compound; space group; system; method; remark; result; measured
monoclinic Zr₃TiO₆S₂; Pm; -; r²SCAN; -; first-shell ⟨d⟩ at the S site 2.527 Å; -
tetragonal AgSe₃; P4/mmm; -; PBE+D4; -; formation energy 0.1 eV atom⁻¹; -
tetragonal Au₂Cu₂BiSb; I4mm; -; PET-OMat-S (machine-learned potential); -; cell volume per atom 20 A^3/atom; -
tetragonal TiVO₄; I-4m2; started as F222; GGA-PBE; -; "near-Fermi-level density of states (DOS, window half-width ≈ 0.2 eV) 0.547 states/eV per atom; near-EF spin polarization 95.24 %; maximum spin magnetic moment on a single atom 0.786 μB; energy relative to the I-4m2 phase 0.00 meV/atom"; -
tetragonal RbK₂MnF₇; P4/mbm; -; PBE+U; -; "a 8.031 Å; lattice constant c 5.774 Å"; -
GaAlNAs; P3m1; on the lattice of GaAlNP; GGA-PBEsol; -; "avg. NN distance rNN 2.046 Å; mean distance between the arsenic site and the 4 closest atoms 2.314 Å"; -
NiAs-type CrTe; -; -1% uniaxial strain along [11-20]; GGA-PBEsol; -; cell volume per atom 21 A^3/atom; unstrained CrTe (P63/mmc): volume 21.31 Å³/atom (diffraction)
monoclinic Mg₂Zn₂STe₃; Pm; +1.6% biaxial strain in the (001) plane, other dimensions held; PBE+D3(BJ); -; harmonic mean of the directional hole effective masses 0.286 m₀; -
tetragonal BaGd₂MnO₅; P4/mbm; -; PBE+U; -; maximum spin magnetic moment on a single atom 6.850 μB; -
Bi₂ScIn₃Sb₂Te₁₂; -; 2D sheet, +3% biaxial strain in its plane; GGA-PBE; doubtful: the gap is so narrow that the bands may be inverted; me* 0.23 m₀; -
GaBAsP; R3m; -0.75% uniaxial strain along [1-100]; LDA; -; wavenumber of the lowest-lying optical phonon at the Brillouin zone centre (negative if imaginary) 100.2 1/cm; -
LaPd5; P6/mmm; -; GGA-PBE; -; cell volume per atom 19 A^3/atom; volume 17.97 Å³/atom (diffraction)
Cs2SnI6; Fm-3m; +1% uniaxial strain along [001]; GGA-PBEsol; without LO-TO splitting; ω_max(Γ) 158 1/cm; -
Ni3Pd3Al2; R3m; at 20 GPa; r²SCAN; -; near-Fermi-level density of states (DOS, window half-width ≈ 0.2 eV) 0.500 states/eV per atom; -
WZ InP; -; +1.5% uniaxial strain along [0001]; GGA-PBE; -; "a 4.191 Å; lattice constant c 6.999 Å; ρ 4.549 g/cm³; avg. NN distance rNN 2.580 Å; minimum distance from P to its nearest neighbors 2.580 Å; longest P–X distance (X = first-shell neighbor) 2.604 Å"; "InP (P63mc): a = 4.142, c = 6.801 Å (nanostructure, X-ray diffraction); unstrained InP (F-43m): density 4.81 g/cm³"
cubic PbZrO₃; Pm-3m; at 5 GPa; GGA-PBEsol; -; "a 4.096 Å; ρ 8.373 g/cm³; avg. NN distance rNN 2.217 Å"; PbZrO3 (cubic perovskite, Pm-3m) at ambient pressure: a = 4.161 Å (520 K), density 7.9826 g/cm³ (520 K, X-ray density from lattice constant)
tetragonal Sn₃ZnO₄; P4mm; -; PBE+D3(BJ); -; formation energy -1.3 eV atom⁻¹; -
hexagonal AlN; P6₃/mmc; at 2 GPa; HSE06@PBE; -; theoretical energy band gap 2.9 eV; AlN (adamantine, P63mc) at ambient pressure: band gap 6.2 eV (300 K)
tetragonal ZrBrCl; P4/nmm; -; SevenNet-l3i5 (machine-learned potential); without LO-TO splitting; ω_max(Γ) 257 1/cm; -
rhombohedral InAlP₂; R3m; +2% biaxial strain in the (0001) plane, other dimensions held; vdW-DF-cx; -; theoretical energy band gap 1.1 eV; In0.5Al0.5P (zincblende random alloy, F-43m): smallest direct gap 2.6 eV (film, low-temperature optical absorption)
trigonal Cd₄SeTe₃; P3m1; -; GGA-PBEsol; -; theoretical energy band gap 0.3 eV; -
hexagonal Ir₂N; P6₃/mmc; -; LAK; doubtful: it includes the strain energy of another functional's geometry; formation energy 1.0 eV atom⁻¹; -
rhombohedral GdGaAl₂O₆; R3; -; GGA-PBE; -; "ρ 6.001 g/cm³; avg. NN distance rNN 1.957 Å; a 5.179 Å; lattice constant c 13.47 Å; mean distance between the gadolinium site and the 6 closest atoms 2.362 Å"; -
beta-quartz SiO₂; -; +1% biaxial strain in the (0001) plane, other dimensions held; GGA-PBEsol; -; "avg. NN distance rNN 1.624 Å; minimum distance from O to its nearest neighbors 1.624 Å; longest O–X distance (X = first-shell neighbor) 1.624 Å"; -
tetragonal Sn₂TiSiO₈; I-4m2; -; PBE+U; -; harmonic mean of the directional hole effective masses 4.308 m₀; -
tetragonal Na₂Hf₂O₅; P4/mmm; -; HSE06; -; theoretical min. direct gap 3.992 eV; -
tetragonal Zn₂SSe; P-4m2; +2.4% uniaxial strain along [001]; GGA-PBE; -; theoretical energy band gap 1.4 eV; -
monoclinic Hf₂TiNbO₈; P2/m; -; SevenNet-l3i5 (machine-learned potential); -; cell volume per atom 12 A^3/atom; -
wurtzite SiGe; -; -; HSE06@PBE; -; theoretical min. direct gap 1.065 eV; -
rhombohedral LaAgO₃; R-3c; started as R3c; GGA-PBEsol; -; cell volume per atom 13 A^3/atom; -
tetragonal Sr₃HfTi₂O₉; P4/mmm; -; TPSS; doubtful: it includes the strain energy of another functional's geometry; formation energy -3.3 eV atom⁻¹; -
trigonal Cu₂ClBr; P3m1; -; GFN1-xTB (tight binding); -; me* 0.38 m₀; -